Fe7AlB6 (Amm2); r²SCAN; calculated band-gap energy 0.00 eV
Gd2O3 (Cmce); HSE06; calculated band-gap energy 5.48 eV; vs observed: Gd2O3 (cubic, Ia-3): band gap 5.4 eV
PmCd2F7 (P-1); HSE06 (remark: 4f levels left out); calculated band-gap energy 5.57 eV
monoclinic Ag12Cd5AlSn5MoTe12Se12 (C2, no. 5); r2SCAN+rVV10; calculated band-gap energy 0.10 eV
triclinic Na15CuSi16O16N16 (P1, no. 1); an optimally tuned hybrid with spin-orbit coupling; calculated band-gap energy 6.69 eV
rhombohedral Ga4SeS3 (R3m, no. 160); HSE06; calculated band-gap energy 2.43 eV
trigonal YPtAsO6 (P-31c, no. 163); r²SCAN; calculated band-gap energy 2.92 eV
monoclinic NaLi2Sr2GaAs2Te2 (P2_1/c, no. 14); HSE06; calculated band-gap energy 1.90 eV
monoclinic KLiWO4 (Cc, no. 9); r²SCAN; calculated band-gap energy 5.62 eV
orthorhombic LaSI (Pbca, no. 61); r²SCAN; calculated band-gap energy 2.66 eV
hexagonal SrGa12O19 (P6_3mc, no. 186); HSE06; calculated band-gap energy 3.98 eV
anti-Ruddlesden-Popper Sr4P2O (I4/mmm, no. 139); G0W0 with spin-orbit coupling; calculated band-gap energy 2.42 eV
ScAl3N4 (Pm-3m); HSE06; calculated band-gap energy 3.40 eV
orthorhombic IrGe (Pnma, no. 62); r²SCAN; calculated band-gap energy 0.00 eV; vs observed: band gap 0 eV (a metal, no gap)
hexagonal La2WO6 (P-62c, no. 190); r2SCAN+U; calculated band-gap energy 3.68 eV
Mg19OsS20 (R-3m); HSE06; calculated band-gap energy 1.66 eV
tetragonal SrTiO3 (I4/mcm); HSE06; calculated band-gap energy 3.39 eV; vs observed: band gap 3.26 eV (perovskite, single crystal, 3 K, optical absorption)
orthorhombic LiFeVO4 (Imma, no. 74); r2SCAN+U; calculated band-gap energy 1.75 eV
rhombohedral K4BeP2 (R-3m, no. 166); HSE06; calculated band-gap energy 1.83 eV
YFe11Ga (P4/nmm); r²SCAN; calculated band-gap energy 0.00 eV
orthorhombic Cr3Au2Si6 (Immm, no. 71); r²SCAN; calculated band-gap energy 0.00 eV
orthorhombic CoNiAs2 (Pmma, no. 51); r²SCAN; calculated band-gap energy 0.00 eV
monoclinic IrIn31Sb32 (Cm, no. 8); r2SCAN+rVV10; calculated band-gap energy 0.00 eV
tetragonal Li2TiGeO5 (P4/nmm, no. 129); HSE06; calculated band-gap energy 5.56 eV